Simulation summary

According to SevenNet-l3i5 (machine-learned potential), RuIr (R-3m) has a volume per atom of 14 Å^3/atom.
At the DFT (PBE) level, MgCd2Zn3O6 (P3m1) shows an a-axis length of 3.389 angstrom and a lattice parameter c of 16.68 angstrom.
According to DFT (PBEsol), Nb4Ag3Al6Si3 (Pmm2) has an electronic DOS in a window of about ±0.4 eV centered on the Fermi energy of 0.422 states/eV per atom.
According to WC, the (100) surface of Co2HfSi2 (I4/mmm) (7.5 Å film) has a work function Φ of 4.4 eV.
At the PET-OMat-S (machine-learned potential) level, H-phase Ti2CS shows a formation energy per atom of -1.3 eV per atom.
According to DFT-LDA, LiFeP (P4/nmm) has an electronic DOS in a window of about ±0.4 eV centered on the Fermi energy of 0.517 states/eV per atom.
When bulk C (diamond, Fd-3m) is measured, the band gap is 5.6 eV (0 K). According to DFT (PBE), C (110) (Fd-3m) (H-passivated thin film, t = 5.0 Å) has a theoretical band-gap energy of 2.4 eV.
According to PBE+D3(BJ), Bi3SbTe6 (Pm) has a mean layer spacing of 10.24 angstrom.
At the DFT (PBE) level, a neutral Ti-on-Mo antisite in TiMoN2 (P63/mmc) (32-atom cell, from the pure elements) (remark: doubtful: it includes the strain energy of another functional's geometry) shows an E_form of -1.8 eV.
At the r2SCAN meta-GGA level, W2CO (11-20) (P3m1) (d_slab = 7.3 Å) (remark: doubtful: it includes the strain energy of another functional's geometry) shows a surface energy γ of 1.0 J/m^2.
At the HSE06@PBE level, InAl2P2As (Imm2) shows a theoretical smallest direct gap of 1.881 eV.
In the lab, ZrN (Fm-3m) shows a Poisson's ratio of 0.25 and a Debye temperature of 515 K (calorimetric, heat capacity). According to DFT (PBEsol), rock-salt ZrN (Fm-3m) has a Poisson's ratio (Voigt–Reuss–Hill average) of 0.250, a polycrystalline P-wave velocity of 8.107 km/s, a polycrystalline transverse sound velocity of 4.680 km/s and a Debye temperature from elastic constants of 679.3 K.
According to LAK, a (11-20) film of AlSb (~11 Å thick, outermost Sb replaced by P) has a CBM depth below vacuum of 3.8 eV.
According to r²SCAN+rVV10, H4MgCdO4 (C2/m) has a K0 of 58 GPa.
According to r2SCAN meta-GGA, a neutral Ti vacancy in TiCrC2 (R-3m) (28-atom cell, from the pure elements) (remark: doubtful: it includes the strain energy of another functional's geometry) has an E_form of 5.4 eV.
According to DFT (PBEsol), V(As)× in ordered GaAs0.75P0.25 (P-43m) (32-site supercell) (remark: doubtful) has a net μ_spin per cell of 0.117 Bohr magnetons and a maximum local spin moment of 0.008 Bohr magnetons.
At the DFT (PBEsol) level, the (11-20) surface of SnGeSb2 (R3m) (7.3 Å film) shows a surface energy γ of 0.3 J/m^2.
In the lab, bulk Si (4-layer polytype, P63/mmc) shows a band gap of 1.2 eV (optical transmission). At the PBE0@PBE level, the (11-20) surface of hexagonal diamond Si (P63/mmc) (15.3 Å film, hydrogen-capped) shows a theoretical band-gap energy of 2.1 eV.
Measurements on HgTe (F-43m) find an electron affinity of 5.5 eV. At the r2SCAN meta-GGA level, wurtzite HgTe (10-10) (P6_3mc) (d_slab = 4.0 Å) shows a CBM depth below vacuum of 4.1 eV.
According to r2SCAN meta-GGA, RbBS3 (P2_1/c) has a formation energy per atom of -0.9 eV per atom.
According to DFT (PBEsol), TeSe (P4/mmm) has an a-axis length of 2.922 angstrom, a lattice parameter c of 3.095 angstrom, a crystallographic density Dx of 6.491 g/cm³, a nearest-neighbor distance averaged over all atoms of 2.922 angstrom, an average distance between Te and its 6 nearest neighbours of 2.980 angstrom and an average distance between Se and its 6 nearest neighbours of 2.980 angstrom.
According to LAK, Pb substituting for Bi in BiTaN2S (P-6m2) (16.7% Pb) has an electronic DOS in a window of about ±0.4 eV centered on the Fermi energy of 0.150 states/eV per atom.
Experiment gives NaNiO2 (C2/m) an ordered moment of 1 μB (monoclinic Jahn-Teller distorted layered structure, powder, for Ni, neutron diffraction). According to DFT (PBEsol), monoclinic NaNiO2 has an electronic DOS in a window of about ±0.2 eV centered on the Fermi energy of 0.183 states/eV per atom, an average band velocity magnitude at EF of 1.378 10⁵ m/s and a maximum local spin moment of 0.690 Bohr magnetons.
According to revPBE+D3(BJ), a sheet of SnSiS2Se2 (Pm) (layer number N = 1) (remark: doubtful: it includes the strain energy of another functional's geometry) has a formation energy per atom of -0.4 eV per atom.